Q: What does PBE+U give for Ca2Mn3O8 (space group C2/m)?
A: The formation energy is -2.43 eV/atom.

Task: estimate the HSE06 result for CuAlSi2O6 (space group C2/c).
Answer: calculated band gap 4.31 eV

Q: What does GFN1-xTB (tight binding) give for Ru7Co (space group P4/mmm) (+0.8% [001] uniaxial strain)?
A: The volume is 13.6 Å³/atom.

Q: What does HSE06 give for sarcopside-type Ni3P2O8 (space group P21/c) (at 3 GPa)?
A: The largest spin moment on one atom is 1.750 μB.

Q: What does PW91 give for MgSnN2 (space group R3m) (in the MgGeN2 lattice)?
A: The calculated band gap is 0.16 eV.
In experiments on unstrained MgSnN2 (alloy, Fm-3m), the band gap is 2.3 eV.

Q: What does PBE give for GeBi4Te7 (space group P-3m1) (remark: doubtful: it includes the strain energy of another functional's geometry)?
A: The formation energy is -0.20 eV/atom.
In the lab, GeBi4Te7 (P-3m1) shows a formation enthalpy of -231.7 kJ/mol (298 K, EMF).

Q: What does PBEsol give for Ge3Si (space group P3m1) (+0.75% biaxial strain in the (0001) plane) (remark: doubtful: the gap is so narrow that the bands may be crossed or inverted)?
A: The calculated smallest direct gap is 0.041 eV.

Task: estimate the PBE+D3(BJ) result for ordered W0.5Mo0.5SSe (space group P3m1) (under biaxial strain of -1% in the (0001) plane) (remark: without LO-TO splitting).
Answer: highest zone-center phonon 443 cm-1

Task: estimate the PET-MAD-S 1.6 (machine-learned potential) result for RbBe2BO3F2 (space group R32).
Answer: volume 12.5 Å³/atom
Experimentally, it has a volume of 12.53 Å³/atom (293 K, diffraction).

Q: What does r²SCAN give for NaInTe2 (space group I4/mcm) (at 1 gigapascals)?
A: The change in volume is -4.084 %.

Q: What does AM05 give for Ag2In2Bi (space group Cm)?
A: The formation energy is 0.07 eV/atom.

Task: estimate the WC result for TiCoSi (space group Pnma).
Answer: density of states within about 0.4 eV of the Fermi level 0.769 states/eV per atom

Task: estimate the PBE result for 1T-RhTe2 (space group P-3m1) (under biaxial strain of +2.4% in the (0001) plane) (remark: without LO-TO splitting).
Answer: highest zone-center phonon 177 cm-1

Q: What does PBE give for δ-NbN?
A: The density of states within about 0.2 eV of the Fermi level is 0.504 states/eV per atom and the mean Fermi velocity is 8.103 10⁵ m/s.

Q: What does HSEsol give for ScGe2SbTe5 (space group P3m1) (under biaxial strain of -0.75% in the (0001) plane)?
A: The calculated band gap is 0.66 eV.

Q: What does r²SCAN give for Pb5C4Ge (space group Imm2)?
A: The volume is 21.0 Å³/atom.

Q: What does LDA give for Sb2Te2S (space group R3m)?
A: The volume is 28.0 Å³/atom.

Q: What does PBE+U give for Na2Ni4Zn2O7 (space group P42nm)?
A: The lattice constant a is 10.75 Å and the lattice constant c is 3.085 Å.

Q: What does PBE give for B2NP (space group P3m1)?
A: The density of states within about 0.4 eV of the Fermi level is 0.233 states/eV per atom.

Task: estimate the PBE+D3 result for MgCdZnO3 (space group P3m1) (+1.5% [0001] uniaxial strain).
Answer: lowest optical phonon at the zone centre (negative if imaginary) 41.49 cm⁻¹

Task: estimate the PBE+D4 result for In2AlAsSb2 (space group Imm2) (at 4.5 gigapascals).
Answer: volume 28.5 Å³/atom

Task: estimate the GFN1-xTB (tight binding) result for RuCo2NiSi8 (space group Cmmm) (remark: doubtful: it relaxed to a cell whose proportions differ from the given one's by over 8%; without LO-TO splitting).
Answer: highest zone-center phonon 393 cm-1

Task: estimate the r²SCAN result for ScTlS2 (space group P63/mmc) (under biaxial strain of +2% in the (10-10) plane).
Answer: energy relative to the unstrained cell 6.395 meV/atom and mean in-plane stress, positive in tension 2.147 GPa

Task: estimate the PBE result for GeSiO4 (space group Pmn21) (+0.8% biaxial strain in the (001) plane).
Answer: electron effective mass 0.35 m_e